Computed values

With GGA-PBE, we obtain for the (100) facet of Y2Os intermetallic in #140 a specific surface energy of 0.99 J m⁻². With VASP (PBEsol), we obtain for BAs with 10^19.25 silicon dopant atoms per cubic centimetre, synthesized at 850 °C with the anion share set to 1 a decimal logarithm of the hole number density per cubic centimetre of 19.25, a log10 of the compensating charge density in cm⁻³ of 14.96 and a supersaturation of the dopant of -0.105 eV. Calculations on Na3LuI6 in P-31c with r²SCAN+rVV10 yield a magnetization M of 0.00 μ_B/atom. With r²SCAN, we obtain for Si: the Si(001) surface with 1 B, 1 P and 1 H added, and 1 Si removed, structure c95707 an energy relative to the initial configuration of -0.25 eV. With r²SCAN+rVV10, we obtain for K2PtCl4 in P4/mmm a crystallographic density Dx of 3.52 g/cm³, an energy relative to competing phases of 16 meV per atom and a cohesive energy of the solid of 3.50 eV/atom. Measurements on it find a density of 3.3 g/cm³. With r²SCAN, we obtain for Ba3Sc2O5I2 in I4/mmm a static relative permittivity of 16.0. Calculations on the thallium scandium oxide TlScO2 in #166 with r²SCAN+rVV10 yield a heat of formation of -2.61 eV/atom. Calculations on the (111) surface of GdNi2 in Fd-3m with learned potential, on a structure that it relaxed and DFT didn't yield a ΔE_ads of H* (MLFF energy, MLFF-optimised geometry) of -0.83 eV, a ΔE_ads of N* (MLFF energy, MLFF-optimised geometry) of -1.45 eV and an E_ads(H) − E_ads(N) (MLIP relaxation and energies) of 0.62 eV. Calculations on the cesium gadolinium oxide Cs5GdO4 in #59 with r²SCAN yield a heat of formation of -1.77 eV/atom. Calculations on smithsonite (ZnCO3) in R-3c with r²SCAN+rVV10 yield a cell volume per atom of 9.2 Å^3/atom. When ZnCO3 (R-3c) is measured, the volume is 9.39 Å³/atom (diffraction). Calculations on Ba2Se2S in #9 with r²SCAN+rVV10 yield a crystallographic density Dx of 4.93 g/cm³ and a cohesive energy of the solid of 4.46 eV/atom. With HSE, we obtain for Li2BeH4 in Fd-3m a computed band gap Eg of 5.03 eV. Calculations on La2GeCl2 in #166 with HSE yield a computed smallest direct gap of 0.89 eV. Calculations on the (112) facet of lanthanum gallium germanide LaGaGe in #109 with r²SCAN yield a specific surface energy of 0.79 J m⁻². With RPBE, we obtain for the (110) facet of yttrium rhodium phosphide YRhP in #198 a C adsorption energy (RPBE) of 2.47 eV. Calculations on InSe:Cd,Te ([Cd] = 10^17.35 cm⁻³, [Te] = 10^20.5 cm⁻³) grown at 650 °C with anion share 0.71 with our DFT code (r²SCAN) yield a decimal logarithm of the hole number density per cubic centimetre of 17.23, a log10 of the compensating charge density in cm⁻³ of 15.79, a base-10 logarithm of the equilibrium solubility in cm⁻³ of 18.29 and a supersaturation of the dopant of -0.167 eV. With HSE06+D3, we obtain for Bi2Hg5Si4F36 in P-3m1 a magnetization M of 0.00 μ_B/atom. Calculations on RbI2 in P21/c with r²SCAN+rVV10 yield a magnetization M of 0.00 μ_B/atom. Calculations on Cs2Cu(SH)S in #12 with r²SCAN+rVV10 yield a computed band gap Eg of 1.59 eV. Calculations on FrSbO3 in #163 with HSE06+D3 yield a cell volume per atom of 20.5 Å^3/atom. Calculations on the (101) surface of LaRh3Si2 in Imma with r²SCAN+rVV10 yield a specific surface energy of 1.96 J m⁻². Calculations on the rubidium titanium oxide Rb4TiO4 in #114 with HSE yield a computed smallest direct gap of 4.67 eV. With r²SCAN, we obtain for the (031) facet of lanthanum palladium germanide LaPdGe in #44 a specific surface energy of 0.91 J m⁻². Calculations on the mercury indium selenide HgIn2Se4 in #82 with HSE yield a computed band gap Eg of 1.47 eV. Experimentally, it has a band gap of 1.45 eV. Calculations on Ca–P in 8 nm of Al2Ga18In16N36 with VASP (HSE06 on PBE+U geometries) yield a transition level referenced to the VBM of 0.8419 eV, an electron capture barrier height of 0.224 eV, a log₁₀ τ_SRH of -6.88 s and a log₁₀ of the internal quantum efficiency at a current density of 10 A/cm² of 1.74 %. With VASP (PBE, half hole), we obtain for the H3CO–Si–Si–H surface dimer an O 1s core-level shift of -0.21 eV, a Si(2p) core-electron binding energy shift at the left atom of 0.90 eV and a Si 2p CLS (right atom) of 0.23 eV. With RPBE, we obtain for the half-Heusler NiZnSb(111) surface a N adsorption energy (RPBE) of 1.69 eV. With r²SCAN+D4, we obtain for YTeBr in #59 a computed Eg (freestanding monolayer) of 1.76 eV. With r²SCAN, we obtain for the LaCuAsP(102) surface in #129 (remark: on (102), nearest to La and P) a ΔE‡_diss from NH3(g) (r²SCAN) of 0.00 eV, a NH3 dissociation barrier relative to the adsorbed molecule at the r2SCAN level of 0.86 eV, a transition-state (TS) energy for NH3 splitting at the r2SCAN level of 0.00 eV and a final-state energy for NH3 dissociation onto adjacent sites (r2SCAN) of -0.61 eV. Calculations on NiPdBi2 in Pmma with r²SCAN yield a cell volume per atom of 21.0 Å^3/atom. With r²SCAN, we obtain for the (331) facet of La2LuMg intermetallic in #225 a specific surface energy of 0.94 J m⁻². Calculations on the TiAsS(011) surface in #71 with GGA-PBE yield a specific surface energy of 0.39 J m⁻².